First-principles data

BiSbS3 (Cc) by DFT (PBEsol) -> E_f -0.26 eV/atom
HfTi5N6 (P-1), -2.4% biaxial strain in the (100) plane by r2SCAN meta-GGA -> atomic volume 9.5 Å^3/atom
Ta2O5 (Pmmn), -0.5% biaxial strain in the (100) plane by DFT (PBE) -> atomic volume 14.1 Å^3/atom; vs measured: unstrained Ta2O5 (Pmmm): volume 12.73 Å³/atom (diffraction)
CdSnSb2 (R3m), -3% biaxial strain in the (0001) plane by DFT (PBEsol) -> N(E) within ~0.2 eV of E_F 0.225 states/eV per atom, mean Fermi velocity ⟨v_F⟩ 5.447 10⁵ m/s, strain energy 16.65 meV/atom, ⟨σ_∥⟩ (tension positive) -2.560 GPa
Co8SiGe3 (Imm2), at 8 GPa by DFT (PBEsol) -> length of lattice vector a 3.886 Å, b-axis lattice constant 9.690 Å, unit cell dimension c 6.730 Å, volumetric mass density 9.400 g/cm³, mean distance to the closest neighbouring atom 2.292 Å, shortest Ge–neighbor distance in the first coordination shell 2.244 Å
Ga3PAs2 (P3m1) by DFT (PBEsol) -> VRH shear modulus G 46.36 GPa, Young's modulus (Voigt–Reuss–Hill average) 115.0 GPa, C11 143.4 GPa, C12 43.07 GPa, C13 34.67 GPa
wurtzite aluminum phosphide (P6_3mc) by DFT (PBE) -> static relative permittivity 10.5; vs measured: AlP (F-43m): static permittivity 9.8 (compilation)
B2 cesium chloride, at 1 GPa by DFT (PBEsol) -> static relative permittivity 7.3; vs measured: CsCl (Pm-3m) at ambient pressure: static permittivity 7.2 (table mostly at 300 K)
WVS4 (P-6m2), +0.5% biaxial strain in the (0001) plane by PBE+D3(BJ) -> N(E) within ~0.2 eV of E_F 0.301 states/eV per atom, degree of spin polarisation around E_F -42.06 %, highest spin moment of any atom 0.635 Bohr magnetons
Mg4SnGeSi2O12 (P1) by HSE06 hybrid DFT -> calculated band gap 4.65 eV
NaTaSe3 (R3c) by DFT-LDA -> lowest Γ-point phonon frequency excluding acoustic modes (imaginary reported as negative) 37.32 cm^-1
Ca2Fe2PbO7 (Cmc21) by PBE+U -> calculated E_g sampled on the k-grid (possibly larger than the full-zone gap, set to 0 when less than 0.1 eV) 0.63 eV